HSE03 predicts that the (100) surface plane of Cs$_2$MgI$_4$ (#139) (8.7 Å thin film) has a calculated band gap of 3.12 eV.
vdW-DF-C09 gives the (100) surface of YPt2Cu2 (I4/mmm) (3.7 Å film) a calculated band gap of 0.00 eV.
r²SCAN+D3(BJ) gives an isolated sheet of HgTeCl (#2) (1 layer thick) a calculated band gap of 1.61 eV.
mBEEF gives Ba$_2$CaGeTe$_4$ (#10) a calculated band gap of 2.14 eV.
HISS gives the (100) surface plane of LaCu$_2$GaGe (#129) (4.2 Å thin film) a calculated band gap of 0.00 eV.
HSEsol gives the (11$\bar{2}$0) surface plane of Nb$_4$AuSiC$_2$ (#187) (4.8 Å thin film) a calculated band gap of 0.00 eV.
hybrid DFT (HSE06) gives the (110) surface of SrMg3Cu (P21/m) (8.1 Å film) a calculated band gap of 0.00 eV.
HISS gives Cu3Au-type MgPt$_3$ a calculated band gap of 0.00 eV.
DFT (LDA) predicts that the (100) surface plane of NiSbAs (#31) (9.3 Å thin film) has a calculated band gap of 0.00 eV.
DFT-PBEsol gives HfTi$_2$Bi (#11) a calculated band gap of 0.00 eV.
hybrid DFT (HSE06) gives Cs2AgAuCl2F4 (Fmmm) (remark: doubtful: two programs disagree under PBEsol) a calculated band gap of 1.55 eV.
DFT-PBEsol gives Mg2Pb2SnS5 (R-3m) a calculated band gap of 0.00 eV.
hybrid DFT (HSE06) gives BaSrMg2In6 (C222) a calculated band gap of 0.00 eV.
LDA (VWN) gives a sheet of Pt3NiO8 (R-3m) (2 layers) a calculated band gap of 0.63 eV.
HISS predicts that a (100) film of Zr2Co2Sn (about 11 Å thick (on the ordered crystal's own axes)) has a calculated band gap of 0.00 eV.
hybrid DFT (HSE06) predicts that the (010) surface plane of In$_2$F$_3$ (#12) (4.3 Å thin film) has a calculated band gap of 2.88 eV.
DFT (r2SCAN) gives the (101) surface plane of CaZn$_4$Al$_2$ (#139) (4.1 Å thin film) a calculated band gap of 0.00 eV.
hybrid DFT (HSE06) predicts that the (110) surface plane of Cs$_2$TaF$_2$Br$_4$ (#12) (6.1 Å thin film) has a calculated band gap of 0.00 eV.
hybrid DFT (HSE06) predicts that the (100) surface plane of YIrSi$_3$ (#107) (8.3 Å thin film) has a calculated band gap of 0.00 eV.
HISS predicts that the (11-20) surface of 1T-PdSe2 (P-3m1) (9.4 Å film) has a calculated band gap of 0.00 eV. Experiment gives bulk PdSe2 (layered pentagonal, Pbca) a band gap of 0.49 eV (300 K, photoconductor spectral response).
DFT-PBEsol gives the (10-11) surface of RuIr3 (P63/mmc) (9.6 Å film) a calculated band gap of 0.00 eV.
hybrid DFT (HSE06) predicts that a film, in (100) orientation, of Cu$_8$Al (~8 Å slab cut parallel to {110} of the cubic parent structure, with Co occupying the outermost Cu sites) has a calculated band gap of 0.00 eV.
DFT (r2SCAN) gives the (110) surface plane of Hf$_2$ZrTaSi$_2$ (#42) (6.7 Å thin film) a calculated band gap of 0.00 eV.
HISS gives the (110) surface of V3Cr5 (P4/mmm) (6.1 Å film) a calculated band gap of 0.00 eV.
DFT-PBEsol predicts that the (110) surface plane of BSi$_2$P (#122) (15.8 Å thin film) has a calculated band gap of 0.00 eV.
r²SCAN0 gives wurtzite GaN (P63mc) a calculated band gap of 4.15 eV. In experiments on GaN (P63mc), the band gap is 3.39 eV (2H, 300 K).
MS-B86bl predicts that BiLaO3 (R3c) has a calculated band gap of 3.50 eV.
DFT (r2SCAN) predicts that an isolated sheet of NbW$_2$S$_3$Te$_3$ (#8) (1 layer thick) has a calculated band gap of 0.00 eV.
HSE06+D3(BJ) predicts that an isolated sheet of GeBiTe$_3$ (#162) (thickness of 4 layers) has a calculated band gap of 1.00 eV.
WC gives the (110) surface plane of cadmium cyanamide (#122) (10.3 Å thin film) a calculated band gap of 2.44 eV.
hybrid DFT (HSE06) gives the (10-10) surface of Mg6ZnIn2 (P-62m) (21.0 Å film) a calculated band gap of 0.00 eV.
hybrid DFT (HSE06) gives the (11$\bar{2}$0) surface plane of KVSe$_2$ (#194) (3.5 Å thin film) (remark: doubtful: the cells may differ in a second way, such as a distortion that only some of them made, so their differences needn't come from the stated change) a calculated band gap of 1.63 eV.